Ca2YSe3 (P-3m1) (wavelength: 633, thickness: 10) was studied in PBEsol, from the optical spectrum, where its free-carrier plasma frequency ω$_{p}$ equals 3.34 eV. Within r2SCAN, from the optical spectrum, TmMgSn (I4/mmm, #139) is found to have a free-carrier plasma frequency ω$_{p}$ of 3.24 eV. Within r2SCAN, from the optical spectrum, Ho$_{2}$SBr$_{2}$ (R$\bar{3}$m, #166) is found to have a free-carrier plasma frequency ω$_{p}$ of 2.66 eV. Within r2SCAN, from the optical spectrum, La$_{3}$Sn$_{7}$ (Cmmm, #65) is found to have a free-carrier plasma frequency ω$_{p}$ of 3.58 eV. Y$_{3}$Si$_{2}$ (P4/mbm, #127) was studied in r2SCAN, from the optical spectrum, where its free-carrier plasma frequency ω$_{p}$ equals 2.68 eV. Ir$_{5}$Ge$_{7}$ (I4mm, #107) was studied in r2SCAN, from the optical spectrum, where its free-carrier plasma frequency ω$_{p}$ equals 2.53 eV. ordered ScSe$_{0.75}$S$_{0.25}$ (R$\bar{3}$m, #166) was studied in r2SCAN, from the optical spectrum, where its free-carrier plasma frequency ω$_{p}$ equals 3.83 eV. ScMg$_{3}$Pt$_{4}$ (Pmma, #51) was studied in r2SCAN, from the optical spectrum, where its free-carrier plasma frequency ω$_{p}$ equals 5.96 eV. Within r2SCAN, from the optical spectrum, Zr9Cr4Fe (P63/mmc) is found to have a free-carrier plasma frequency ω$_{p}$ of 1.62 eV. Within r2SCAN+rVV10, from the optical spectrum, Sc$_{3}$Sb$_{2}$Se (Immm, #71) is found to have a free-carrier plasma frequency ω$_{p}$ of 3.75 eV. lukkulaisvaaraite (Ag$_{2}$Pd$_{14}$Te$_{9}$) was studied in r2SCAN, from the optical spectrum, where its free-carrier plasma frequency ω$_{p}$ equals 2.32 eV. Y$_{2}$B$_{3}$C$_{2}$ (Cmmm, #65) was studied in r2SCAN, from the optical spectrum, where its free-carrier plasma frequency ω$_{p}$ equals 4.73 eV. Within r2SCAN+rVV10, from the optical spectrum, Nb$_{2}$Se (C2/m, #12) is found to have a free-carrier plasma frequency ω$_{p}$ of 2.47 eV. LaCu$_{6}$Ag$_{6}$ (Immm, #71) was studied in r2SCAN, from the optical spectrum, where its free-carrier plasma frequency ω$_{p}$ equals 4.50 eV. Within r2SCAN, from the optical spectrum, Fe$_{8}$Al (I4/mmm, #139) is found to have a free-carrier plasma frequency ω$_{p}$ of 5.47 eV. CaYZn4 (Imm2) (wavelength: 633, thickness: 10) was studied in r2SCAN, from the optical spectrum, where its free-carrier plasma frequency ω$_{p}$ equals 4.28 eV. ThAl$_{4}$Si$_{2}$ (Cmmm, #65) was studied in r2SCAN, from the optical spectrum, where its free-carrier plasma frequency ω$_{p}$ equals 5.45 eV. fluorite-type NiSi$_{2}$ was studied in r2SCAN, from the optical spectrum, where its free-carrier plasma frequency ω$_{p}$ equals 5.37 eV. Experiment gives it a plasma energy of 4.6 eV. Within r2SCAN, from the optical spectrum, Dy6Ni2Ga (Immm) is found to have a free-carrier plasma frequency ω$_{p}$ of 1.88 eV. BaCdBi$_{2}$ (I4/mmm, #139) was studied in r2SCAN+rVV10, from the optical spectrum, where its free-carrier plasma frequency ω$_{p}$ equals 3.65 eV. Ti$_{4}$C$_{3}$S (P6$_{3}$/mmc, #194) was studied in r2SCAN+rVV10, from the optical spectrum, where its free-carrier plasma frequency ω$_{p}$ equals 2.10 eV. CaMgPd (Pnma, #62) was studied in r2SCAN, from the optical spectrum, where its free-carrier plasma frequency ω$_{p}$ equals 4.57 eV. Ni$_{3}$TeSe (P2$_{1}$/m, #11) was studied in r2SCAN+rVV10, from the optical spectrum, where its free-carrier plasma frequency ω$_{p}$ equals 2.85 eV. Within r2SCAN, from the optical spectrum, Co2MnAl (Fm-3m) is found to have a free-carrier plasma frequency ω$_{p}$ of 2.31 eV. La$_{2}$InSb$_{4}$ (P$\bar{4}$m2, #115) was studied in r2SCAN+rVV10, from the optical spectrum, where its free-carrier plasma frequency ω$_{p}$ equals 3.87 eV. Within r2SCAN, from the optical spectrum, PtGe$_{2}$ (Pnnm, #58) is found to have a free-carrier plasma frequency ω$_{p}$ of 4.37 eV. Heusler Co$_{2}$MnSn was studied in r2SCAN, from the optical spectrum, where its free-carrier plasma frequency ω$_{p}$ equals 5.22 eV. Ti$_{5}$Al$_{3}$C (P6$_{3}$/mcm, #193) was studied in r2SCAN, from the optical spectrum, where its free-carrier plasma frequency ω$_{p}$ equals 2.46 eV. CaMg4Ir (Pmma) (wavelength: 633, thickness: 10) was studied in PBEsol, from the optical spectrum, where its free-carrier plasma frequency ω$_{p}$ equals 3.75 eV. Within r2SCAN, from the optical spectrum, Ti$_{5}$Al$_{3}$N (P6$_{3}$/mcm, #193) is found to have a free-carrier plasma frequency ω$_{p}$ of 2.40 eV. MgPdAu$_{4}$ (C2/m, #12) was studied in r2SCAN, from the optical spectrum, where its free-carrier plasma frequency ω$_{p}$ equals 6.73 eV. TaGa2 (Cmcm) was studied in r2SCAN, from the optical spectrum, where its free-carrier plasma frequency ω$_{p}$ equals 4.66 eV.